Simulation summary

PBEsol+D3 predicts that In2ZnS2Se2 (space group P1) (under 8 GPa pressure) has a theoretical minimum direct energy gap of 1.158 eV.
r2SCAN gives Sc4Ba3O9 (space group R-3) a theoretical minimum direct energy gap of 4.226 eV.
TASK gives Na2RbBN2 (space group I4/mmm) a theoretical minimum direct energy gap of 4.752 eV.
r²SCAN+SOC gives GaIn2Y2N5 (space group R-3m) ((10-10) in-plane biaxial strain of -2.25%, no out-of-plane cell relaxation) a theoretical minimum direct energy gap of 2.106 eV.
HSE06 predicts that Ca4PSbO (space group I4mm) has a theoretical minimum direct energy gap of 2.082 eV.
HISS gives ZnHg4S4Te (space group Imm2) a theoretical minimum direct energy gap of 0.552 eV.
HSE06 predicts that Pb3CdS3Se (space group Pmmm) has a theoretical minimum direct energy gap of 0.622 eV.
HSE06 predicts that ZnCu2SiSe2Te2 (space group Fmm2) has a theoretical minimum direct energy gap of 1.089 eV and a hole effective mass (harmonic mean over directions) of 0.292 mₑ.
r²SCAN0 predicts that CdAuLaSb2 (space group P3m1) has a theoretical minimum direct energy gap of 1.296 eV.
LAK gives CuCaTeF (space group P4/nmm) a theoretical minimum direct energy gap of 2.323 eV.
HSE06 predicts that chalcopyrite zinc silicon phosphide (+1% isotropic strain within the (001) plane) has a theoretical minimum direct energy gap of 1.894 eV. In experiments on unstrained ZnSiP2 (chalcopyrite, I-42d), the smallest direct gap is 2.96 eV (298 K, at Gamma).
PBEsol gives Ga2InAs3 (space group P6_3mc) (constrained to the InGa2P3 lattice) a theoretical minimum direct energy gap of 0.437 eV.
HISS gives CuLaS2 (space group P3m1) (under +0.75% shear between [0001] and [1-100]) a theoretical minimum direct energy gap of 3.494 eV, a strain energy of 0.076 meV/atom and a shear stress of 0.144 GPa.
r2SCAN gives löllingite (iron diarsenide) a theoretical minimum direct energy gap of 0.686 eV.
TASK gives Al2GaP3 (space group P3m1) (-3.6% isotropic strain within the (0001) plane) a theoretical minimum direct energy gap of 3.409 eV.
HSE06 predicts that PbSnAu2Ag2O4 (space group C2) (-1% isotropic strain within the (001) plane) has a theoretical minimum direct energy gap of 1.768 eV.
PBEsol predicts that CdPb3S2Se2 (space group R3m) (under +2.4% shear between [11-20] and [1-100]) has a theoretical minimum direct energy gap of 0.397 eV.
HSE06 predicts that AlGa2ScN4 (space group P-42m) (-0.8% isotropic strain within the (100) plane) has a theoretical minimum direct energy gap of 4.160 eV.
HSE06 predicts that FrKI2 (space group R-3m) (-3% biaxial strain in the (0001) plane) has a theoretical minimum direct energy gap of 4.551 eV.
r2SCAN predicts that InGa2N3 (space group P3m1) (+1.2% biaxial strain in the (0001) plane) has a theoretical minimum direct energy gap of 0.769 eV.
N12 gives AlInPAs (space group P3m1) (-1.5% [1-100] uniaxial strain) a theoretical minimum direct energy gap of 1.430 eV.
PBEsol predicts that ScTlF6 (space group R-3) (+1.2% [0001] uniaxial strain) has a theoretical minimum direct energy gap of 4.148 eV.
HSE12s predicts that wurtzite indium(III) nitride (space group P6_3mc) (under +1.5% shear between [1-100] and [0001]) has a theoretical minimum direct energy gap of 0.797 eV. Measurements on unstrained InN (P63mc) find a band gap of 0.7 eV (photoluminescence).
DD-r²SCANH predicts that TaLaN2O (space group Ima2) has a theoretical minimum direct energy gap of 2.203 eV. When TaLaN2O (alloy, Imma) is measured, the band gap is 2.0 eV (optical measurement).
HSE06 gives VLiCdO4 (space group Cmcm) (under 5 GPa pressure) a theoretical minimum direct energy gap of 4.521 eV.
GW (G0W0@r²SCAN) predicts that Zn5S2SeTe2 (space group Cm) (-1% biaxial strain in the (001) plane) has a theoretical minimum direct energy gap of 2.256 eV.
HSE06 predicts that In3Ru (space group P4_2/mnm) (-1% isotropic strain within the (110) plane) has a theoretical minimum direct energy gap of 1.026 eV, a strain energy of 2.669 meV/atom and an average in-plane stress (σxx + σyy)/2 (tensile > 0) of -1.936 GPa.
r2SCAN predicts that chalcopyrite CuAlSe2 (space group I-42d) (+2.25% uniaxial strain along [110]) has a theoretical minimum direct energy gap of 1.442 eV. Experiment gives unstrained CuAlSe2 (I-42d) a band gap of 2.74 eV (single crystal, 77 K, photoreflectance A exciton).
HISS gives KInC2O6 (space group R-3) (+0.8% biaxial strain in the (0001) plane) a theoretical minimum direct energy gap of 7.179 eV, a strain energy of 0.661 meV/atom and an average in-plane stress (σxx + σyy)/2 (tensile > 0) of 1.015 GPa.
HSE06 gives WCdCa2O6 (space group R3) a theoretical minimum direct energy gap of 4.777 eV.
rev-vdW-DF2 gives ZnAg2SiSSe3 (space group Cm) a theoretical minimum direct energy gap of 0.500 eV.
DD-r²SCANH gives strontium peroxide (space group Cmcm) a theoretical minimum direct energy gap of 6.987 eV.